Simulation summary

HfTi (Cm); r²SCAN; ΔE$_{f}$ 0.0 eV atom⁻¹
cubic perovskite CsCaF3 (Pm-3m); LDA; ΔE$_{f}$ -3.7 eV atom⁻¹
In$_{2}$GaAlN$_{4}$ (Cm); SevenNet-l3i5 (machine-learned potential); ΔE$_{f}$ -0.4 eV atom⁻¹
CuTaSe$_{3}$ (Amm2); GGA-PBEsol; ΔE$_{f}$ -0.3 eV atom⁻¹
HfSnSi2O8 (I-4m2); GGA-PBE (remark: doubtful: it includes the strain energy of another functional's geometry); ΔE$_{f}$ -2.6 eV atom⁻¹
BC$_{2}$N (P222$_{1}$); GGA-PBE; ΔE$_{f}$ -0.2 eV atom⁻¹
La2RuCoO6 (Fm-3m); r²SCAN (remark: doubtful); ΔE$_{f}$ -2.4 eV atom⁻¹
EuAg$_{4}$Cd$_{8}$ (I4/mmm); PBE+U; ΔE$_{f}$ -0.2 eV atom⁻¹
zinc-blende CdS (F-43m); LDA; ΔE$_{f}$ -0.7 eV atom⁻¹; vs expt.: formation enthalpy -147.6 kJ/mol (powder, 298 K, oxide melt drop solution calorimetry)
LiNbN$_{2}$ (R-3m); PET-OMat-S (machine-learned potential); ΔE$_{f}$ -0.9 eV atom⁻¹
LiLaTi2O6 (I-42m); LDA (remark: doubtful: it includes the strain energy of another functional's geometry); ΔE$_{f}$ -3.4 eV atom⁻¹
Al$_{3}$NPAs (P3m1); LDA; ΔE$_{f}$ -0.6 eV atom⁻¹
BaCaTi2O6 (Fm-3m); MACE-MPA-0 (machine-learned potential); ΔE$_{f}$ -3.2 eV atom⁻¹
Ta$_{2}$O$_{5}$ (Cmmm), relaxed from Cmmm; GGA-PBEsol; ΔE$_{f}$ -2.9 eV atom⁻¹; vs expt.: Ta2O5 (β): formation enthalpy -489 kcal/mol, or -3.029 eV/atom (powder, 298.15 K, combustion bomb calorimetry)
Ga2Al3NAs4 (I-4m2); LDA (remark: doubtful: it includes the strain energy of another functional's geometry); ΔE$_{f}$ -0.5 eV atom⁻¹
Ce$_{3}$In (Pm-3m); LDA; ΔE$_{f}$ -0.1 eV atom⁻¹
SrAl2TiO6 (R32); AM05 (remark: doubtful: it includes the strain energy of another functional's geometry); ΔE$_{f}$ -2.9 eV atom⁻¹
NiAs-type CrSb (P63/mmc); r²SCAN (remark: doubtful: it includes the strain energy of another functional's geometry); ΔE$_{f}$ -0.1 eV atom⁻¹; vs expt.: formation enthalpy -5.999 kJ/mol (powder, 298 K, high-temperature direct synthesis calorimetry)
CuMn$_{3}$O$_{2}$F$_{6}$ (P2$_{1}$/c); PBE+U; ΔE$_{f}$ -2.4 eV atom⁻¹
Y$_{2}$TaNbO$_{8}$ (C2); MACE-MPA-0 (machine-learned potential); ΔE$_{f}$ -3.3 eV atom⁻¹
TaGaP (P-62m); GGA-PBEsol; ΔE$_{f}$ -0.3 eV atom⁻¹
Na$_{2}$YAuCl$_{6}$ (Fm-3m); GGA-PBE; ΔE$_{f}$ -1.5 eV atom⁻¹
ScAlN$_{2}$ (Pna2$_{1}$); GGA-PBE; ΔE$_{f}$ -1.5 eV atom⁻¹
pirquitasite (Ag$_{2}$ZnSnS$_{4}$) (I-4); GGA-PBEsol; ΔE$_{f}$ -0.4 eV atom⁻¹